When SnSi<sub>2</sub>Ge<sub>3</sub> (I-4m2) (-1.5% biaxial strain in the (001) plane) is calculated with PET-OMAD-S (machine-learned potential), the strain energy E<sub>s</sub> is 3.255 meV per atom and the mean in-plane normal stress in the tension-positive convention is -1.519 GPa.
When HfWO<sub>5</sub> (Pmm2) (+2% biaxial strain in the (001) plane, other dimensions held) is calculated with r²SCAN, the average nearest-neighbor distance ⟨d<sub>NN</sub>⟩ is 1.902 angstrom, the d<sub>min</sub>(O–first shell) is 1.775 angstrom and the first-shell O bond distance (max.) is 2.177 angstrom.
When La<sub>2</sub>AgZnSb<sub>4</sub> (P-4m2) is calculated with GGA-PBE, the density ρ is 7.299 g/cm3, the average nearest-neighbor distance ⟨d<sub>NN</sub>⟩ is 3.055 angstrom, the a-axis length is 4.464 angstrom, the unit-cell edge length c is 10.71 angstrom and the mean Zn-site bond distance (CN = 8) is 3.012 angstrom.
We ran r²SCAN on PbSrFeBiO6 (F-43m) (remark: not the ground state) and found that its largest local spin magnetic moment μ<sub>spin</sub> is 4.015 Bohr magnetons.
When a two-dimensional crystal of ordered MoSe<sub>0.5</sub>Te<sub>1.5</sub> (-1% uniaxial strain along a shortest lattice vector) is calculated with GGA-PBE (remark: doubtful), the electron affinity (EA) is 3.92 eV.
When Hf<sub>3</sub>Cu<sub>4</sub>Ga<sub>2</sub> (P-62m) is calculated with PET-OMAD-S (machine-learned potential), the Hill shear modulus is 64.12 GPa, the E<sub>VRH</sub> is 165.4 GPa, the elastic constant C<sub>11</sub> is 201.4 GPa, the elastic constant C<sub>12</sub> is 84.44 GPa, the elastic constant C<sub>13</sub> is 104.9 GPa and the elastic constant C<sub>33</sub> is 187.2 GPa.
We ran PET-OMat-S (machine-learned potential) on NbPtSe4 (P2/m) (remark: doubtful: it includes the strain energy of another functional's geometry) and found that its enthalpy of formation is -0.45 eV per atom.
When Te (P3121) is measured, the volume is 33.99 Å³/atom (diffraction). When Te (Pmma) is calculated with GGA-PBE, the V/N is 32.9 Å³ per atom.
When FeB-type TiSi (Pnma) (-1.2% biaxial strain in the (100) plane) is calculated with PET-OMAD-S (machine-learned potential), the V/N is 14.3 Å³ per atom.
When NaLaTi<sub>2</sub>O<sub>6</sub> (Pmm2) (at 10 GPa) is calculated with r²SCAN, the theoretical E<sub>g</sub>^dir is 2.747 eV.
We ran GGA-PBEsol on MnGa (P2<sub>1</sub>3) and found that its density ρ is 7.954 g/cm3, its average nearest-neighbor distance ⟨d<sub>NN</sub>⟩ is 2.448 angstrom, its a-axis length is 4.704 angstrom and its mean Ga-site bond distance (CN = 13) is 2.700 angstrom.
We ran GGA-PBEsol on Al<sub>2</sub>CS (R3m) (+1% uniaxial strain along [1-100], other dimensions held) (remark: without LO-TO splitting) and found that its highest-frequency Γ mode without LO–TO splitting is 727 cm^-1.
When In<sub>2</sub>Al<sub>3</sub>P<sub>2</sub>As<sub>3</sub> (Imm2) is calculated with GGA-PBEsol, the bulk modulus K is 70 GPa.
We ran PBE+U on Ba<sub>3</sub>TiCr<sub>2</sub>O<sub>9</sub> (P6<sub>3</sub>/mmc) and found that its V/N is 13.1 Å³ per atom.
We ran PET-MAD-S 1.6 (machine-learned potential) on Ti<sub>4</sub>AlSi<sub>3</sub> (I4/mmm) and found that its lowest optical-branch frequency at the BZ center (negative for an imaginary mode) is 92.27 cm^-1.
We ran r²SCAN on double perovskite BaYMn<sub>2</sub>O<sub>6</sub> (C2/m) and found that its net magnetic moment μ is 0.70 μB per atom.